First-principles data

[r2SCAN] Ta2MoN (P2_1/m, No. 11): calculated band gap = 0.00 eV
[r2SCAN] Ti5Ru7Sb3 (R3m): E_form = -0.58 eV per atom
[r2SCAN] Ca4TiO2S4 (I4/mmm, No. 139), no spin: mass density = 2.99 g/cm³, atomization energy per atom = 5.41 eV per atom
[r2SCAN] SrCr3Si (P2_1/m, No. 11): maximum atomic magnetic moment μ_max = 2.92 Bohr magnetons, magnetic polarization J = 0.01 T, abs(P(E_F)) = 36 %
[r²SCAN+rVV10] InGeSb (P31): mean atomic volume = 30.4 Å^3/atom
[r2SCAN] zinc-blende CdS (F-43m): E_form = -0.81 eV per atom; vs measured: formation enthalpy = -147.6 kJ/mol (powder, 298 K, oxide melt drop solution calorimetry)
[r2SCAN] AuInHfF6 (P-1, No. 2): E_form = -3.08 eV per atom
[r2SCAN] Mg3WN4 (Pmn2_1, No. 31): mass density = 5.05 g/cm³, formation energy with respect to competing phases = -153 meV per atom, atomization energy per atom = 5.11 eV per atom
[r2SCAN] Sr3WP4 (Pbca, No. 61): calculated band gap = 1.21 eV
[r²SCAN+U] Ca2MnOsO6 (P21/c): magnetic moment = 0.00 Bohr magnetons per atom
[r2SCAN] InRuO3 (P-1, No. 2) (remark: the magnetic order is undecided): magnetic moment = 0.20 Bohr magnetons per atom
[r²SCAN+rVV10] NiCoMoS4 (P4122): calculated band gap = 0.00 eV
[PBEsol] MnFeAl2 (I4/mmm, No. 139): modulus of rigidity (G) = 74 GPa, elastic modulus = 194 GPa
[r²SCAN+rVV10] LaScC2 (P2_1/m, No. 11): mass density = 4.74 g/cm³, formation energy with respect to competing phases = 139 meV per atom, atomization energy per atom = 6.29 eV per atom, DOS at the Fermi level = 0.25 per eV per atom
[r2SCAN] Cr4AlB4 (Immm): mass density = 5.80 g/cm³, atomization energy per atom = 5.12 eV per atom, DOS at the Fermi level = 0.32 per eV per atom
[r²SCAN+rVV10] Zr2SiSe6 (P21/c): magnetic moment = 0.00 Bohr magnetons per atom
[r²SCAN+rVV10] CuMoS2 (P-3, No. 147): mean atomic volume = 16.1 Å^3/atom
[r²SCAN+rVV10] Zr8O10N2Se3 (R-3m, No. 166): mean atomic volume = 13.7 Å^3/atom
[r2SCAN] La2Cr2B3 (P-1): mass density = 6.19 g/cm³, formation energy with respect to competing phases = 79 meV per atom, atomization energy per atom = 5.05 eV per atom, DOS at the Fermi level = 0.67 per eV per atom
[G₀W₀@HSE06 with spin-orbit coupling] BeZnSb2 (P4_2/mmc, No. 131), start: HSE06: energy margin of the topological classification (G0W0) = 0.25 eV, signed inversion gap at the G0W0 level (negative when bands are inverted) = -0.70 eV, lasting inversion energy from one-shot GW = 0.00 eV
[r²SCAN+rVV10] Ni2MnTe6 (P-31m, No. 162): maximum atomic magnetic moment μ_max = 3.51 Bohr magnetons, magnetic polarization J = 0.17 T, abs(P(E_F)) = 34 %, energy advantage of parallel spin alignment over the best alternative arrangement = 10 meV per magnetic atom
[r2SCAN] Zr6MnRu3Ga2O2 (R-3m, No. 166): maximum atomic magnetic moment μ_max = 3.34 Bohr magnetons, magnetic polarization J = 0.00 T, abs(P(E_F)) = 0.00 %, energy advantage of parallel spin alignment over the best alternative arrangement = -16 meV per magnetic atom
[r²SCAN+U] SrCuO2 (P6/mmm, No. 191): mass density = 4.74 g/cm³; vs measured: SrCuO2 (Cmcm): density = 5.32 g/cm³ (single crystal, X-ray density)
[r²SCAN+rVV10] NbNF2 (P2_1/c, No. 14): E_form = -2.47 eV per atom
[r2SCAN] monoclinic Y2MoO6, no spin: calculated band gap = 2.39 eV
[r2SCAN] Ba3Cu2Ga (P63/mcm) (remark: the magnetic order is undecided): maximum atomic magnetic moment μ_max = 0.02 Bohr magnetons, magnetic polarization J = 0.02 T, abs(P(E_F)) = 5 %
[r²SCAN+D4] Bi2AsSe3 (P-3m1, No. 164): mass density = 7.25 g/cm³, formation energy with respect to competing phases = 46 meV per atom, DOS at the Fermi level = 0.05 per eV per atom
[r2SCAN] BeGeO3 (Cmcm, No. 63): E_form = -2.08 eV per atom
[r2SCAN] LaFe2CAs (Cmcm): maximum atomic magnetic moment μ_max = 2.28 Bohr magnetons, magnetic polarization J = 0.00 T, abs(P(E_F)) = 0.00 %, energy advantage of parallel spin alignment over the best alternative arrangement = -253 meV per magnetic atom
[r²SCAN with spin-orbit coupling in second variation] FePdPt (I4mm, No. 107): orbital magnetic moment of the most magnetic atom (r2SCAN) = 0.047 Bohr magnetons
[AFQMC on cohesion (with the RPA's size correction)] chalcopyrite ZnGeAs2 (I-42d, No. 122): cohesive energy from auxiliary-field quantum Monte Carlo = 3.03 eV per atom, fraction of the cohesive energy due to electron correlation = 56 %
[r2SCAN] (131) La2Fe3CoGe4 surface (C222, No. 21): E_surf = 1.06 J/m2